Simulation summary

Task: estimate the PBEsol result for LaMn2GeSi (I4mm).
Answer: enthalpy of formation -0.5 eV atom⁻¹

Experimentally, unstrained CeCuGe (P63/mmc) has a volume of 21.15 Å³/atom (diffraction).
Task: estimate the AM05 result for CeCuGe (P6_3/mmc) (-1.6% equibiaxial strain in (0001)).
Answer: atomic volume 19 Å3/atom

Task: estimate the PBEsol result for AlBiTe2 (C2/c).
Answer: atomic volume 30 Å3/atom

In experiments on Ru2Si (Pnma), the density is 9.749 g/cm³ (X-ray).
Q: What does PBEsol give for Ru2Si (Fm-3m)?
A: The density ρ is 8.858 g cm⁻³, the mean NN distance is 2.411 Å, the lattice constant a is 5.568 Å and the average nearest-neighbor distance at the 10-coordinate Ru site is 2.635 Å.

Q: What does HISS give for WMoRu3Ag3 (Amm2) (at the lattice parameters of WMoRu3Ir3)?
A: The calculated Eg is 0.0 eV.

Task: estimate the r2SCAN+SOC result for ZrNb2N (P4/nmm).
Answer: atomic volume 15 Å3/atom

Task: estimate the r2SCAN result for BaAuGe (P6_3/mmc).
Answer: phonon resistivity ρph perpendicular to c at T = 300 K 40.53 micro-ohm cm, ρc (phonon-limited, 300 K) 346.7 micro-ohm cm, electron-phonon coupling constant λ 0.771 and electron mean free path λ (300 K) 2.869 nm

Task: estimate the vdW-DF result for stannite Cu2HgSnS4 (uniaxial strain ε = -2% along [110]).
Answer: atomic volume 24 Å3/atom

Task: estimate the PET-OMAD-S (machine-learned potential) result for Au5Ag (Cmmm) (uniaxial strain ε = -0.5% along [010]).
Answer: atomic volume 17 Å3/atom

Task: estimate the PET-OMAD-S+D3(BJ) (machine-learned potential) result for N (P6_3/mmc) (uniaxial strain ε = +4.5% along [11-20]) (remark: doubtful: it relaxed to a cell whose proportions differ from the given one's by over 8%).
Answer: minimum optical phonon frequency ω_min at the Γ point (imaginary modes negative) -49.97 cm⁻¹

Task: estimate the MS1 result for Al2GaB2P5 (Cm).
Answer: average electron effective mass 0.35 m_e

Task: estimate the HSE06 result for Co2AuCu (P4/mmm).
Answer: calculated Eg 0.0 eV